{"formula": "Rh₄FeCuLi₂O₉", "sg": "#160", "xc": "r2SCAN+U", "volume [Å³/atom]": 10.4}
{"formula": "zirconia", "sg": "#11", "case": "NSP calculation", "xc": "r2SCAN+rVV10", "volume [Å³/atom]": 11.7, "lab value": "ZrO2 (P21/c): volume 11.72 Å³/atom (diffraction)"}
{"formula": "SnAl₂ZnO₆", "sg": "#12", "xc": "r2SCAN+rVV10", "density [g/cm³]": 5.37, "energy above competing phases [meV/atom]": 92, "cohesive energy [eV/atom]": 5.53}
{"formula": "Mo₂ThAcRa₄O₁₂", "sg": "#9", "xc": "DFT-HSE06", "energy of formation [eV/atom]": -2.75}
{"formula": "strontium tetraborate", "sg": "#5", "xc": "G0W0 with the Bethe-Salpeter equation (from r2SCAN)", "remark": "estimated for the indirect exciton, with the direct one at 9.94 eV", "calculated optical gap by G0W0 and the Bethe-Salpeter equation [eV]": 9.50, "lab value": "SrB4O7 (orthorhombic Pmn21): optical gap 10.33 eV (optical absorption edge)"}
{"formula": "silver selenite", "sg": "#14", "case": "NSP calculation", "xc": "r2SCAN+rVV10", "density [g/cm³]": 6.68, "cohesive energy [eV/atom]": 3.50, "lab value": "Ag2SeO3 (P21/c): density 5.93 g/cm³ (298 K)"}
{"formula": "fluorite-type Ga₂Pt", "xc": "DFT-r2SCAN", "calculated band gap [eV]": 0.00, "lab value": "band gap 0 eV (CaF2 type, a metal, no gap)"}
{"formula": "211 MAX phase AlTi₂C", "xc": "anisotropic Eliashberg theory in r2SCAN", "superconducting temperature by anisotropic Eliashberg theory in r2SCAN [K]": 0.0}
{"formula": "GaCu₃O₆", "sg": "#164", "xc": "DFT-r2SCAN", "calculated least direct gap [eV]": 0.43}
{"formula": "Zr₃HfC₂", "sg": "#164", "xc": "DFT-r2SCAN", "largest atomic moment [μB]": 0.06, "magnetisation [T]": 0.00, "size of the spin polarisation at Fermi level [%]": 0.00, "lead of parallel spins over the best other order [meV per magnetic atom]": -5}
{"formula": "Zn2NiO3", "sg": "P-3m1", "xc": "DFT-HSE06", "energy of formation [eV/atom]": -1.43}
{"formula": "RuTa₂Si", "sg": "#86", "case": "(120) surface", "xc": "DFT-r2SCAN", "work function [eV]": 4.41}
{"formula": "HfNi₂O₄", "sg": "#65", "xc": "r2SCAN+U", "density [g/cm³]": 7.56, "energy above competing phases [meV/atom]": 243}
{"formula": "InKSe₂", "sg": "#166", "xc": "DFT-r2SCAN", "density [g/cm³]": 4.73, "energy above competing phases [meV/atom]": 56, "cohesive energy [eV/atom]": 3.13}
{"formula": "Mo₂NaKO₆", "sg": "#123", "case": "(001) surface", "xc": "DFT-r2SCAN", "surface energy [J/m2]": 0.98}
{"formula": "BiSb₂S₅", "sg": "#12", "xc": "HSE06+D3", "energy of formation [eV/atom]": -0.27}
{"formula": "bromine trifluoride", "sg": "#36", "xc": "r2SCAN+rVV10", "net moment [μB/atom]": 0.00}
{"formula": "AlZnMgLiTe₄", "sg": "#82", "xc": "DFT-HSE06", "calculated least direct gap [eV]": 3.06}
{"formula": "CoGeS₄", "sg": "#10", "xc": "r2SCAN+rVV10", "magnetisation [T]": 0.00, "size of the spin polarisation at Fermi level [%]": 0.00}
{"formula": "Ga2RuO6", "sg": "P21/c", "xc": "DFT-r2SCAN", "energy of formation [eV/atom]": -1.50}
{"formula": "Ba2CrMn2P2O2", "sg": "I4/mmm", "xc": "DFT-HSE06", "calculated least direct gap [eV]": 1.49}
{"formula": "LiV2Co2Pd7", "sg": "P4/mmm", "xc": "DFT-PBEsol", "remark": "the magnetic order is undecided", "net moment [μB/atom]": 0.00}
{"formula": "Cr₁₆CoBeCd₆S₃₂", "sg": "#25", "xc": "DFT-r2SCAN", "net moment [μB/atom]": 0.80}
{"formula": "Sr2Ca2Cu2Fe2O9", "sg": "P4/mmm", "xc": "r2SCAN+U", "bulk modulus [GPa]": 135}
{"formula": "TeO₂F₂", "sg": "#14", "xc": "diffusion Monte Carlo on cohesion (with LDA's fixed nodes, against r2SCAN+rVV10)", "correction by diffusion Monte Carlo to the cohesive energy [eV per atom]": -0.46}
{"formula": "Ga₃Sr₂Si₄", "sg": "#11", "xc": "DFT-r2SCAN", "energy of formation [eV/atom]": -0.35}
{"formula": "AlPd₂Mn₂", "sg": "#139", "xc": "DFT-r2SCAN", "calculated band gap [eV]": 0.00}
{"formula": "neltnerite (Mn₆CaSiO₁₂)", "xc": "r2SCAN+U", "gain of the lowest order found, collinear or not, over the try's own [meV per magnetic atom]": 0.0, "gain of a non-collinear order with the crystal held [meV per magnetic atom]": 0.0, "gain of a non-collinear order over the lowest collinear one [meV per magnetic atom]": 0.0, "gain of a non-coplanar order over the lowest flat or collinear one [meV per magnetic atom]": 0.0, "lead of the lowest order, collinear or not, over parallel spins [meV per magnetic atom]": 0.0, "magnetisation with spins free to turn [T]": 1.31}
{"formula": "Zn₂Ag₂O₅", "sg": "#5", "xc": "DFT-r2SCAN", "energy of formation [eV/atom]": -0.77}
{"formula": "MnFeO₅P", "sg": "#91", "xc": "r2SCAN+U", "calculated band gap [eV]": 0.47}
{"formula": "MnMgEr₄", "sg": "#216", "case": "double counting: fixed, bands: r2scan, kelvin: 600", "xc": "r2SCAN+DMFT at 600 K with a fixed double counting, paramagnetic", "remark": "4f levels left out; 4f moments left out", "paramagnet's gap by DMFT [eV]": 0.0, "paramagnet's largest lasting local moment along one axis by DMFT [μB]": 2.18, "largest instantaneous local moment along one axis by DMFT [μB]": 2.78}
{"formula": "Sn₈CrTi₃", "sg": "#5", "xc": "DFT-r2SCAN", "shear modulus [GPa]": 36, "Young's modulus [GPa]": 93}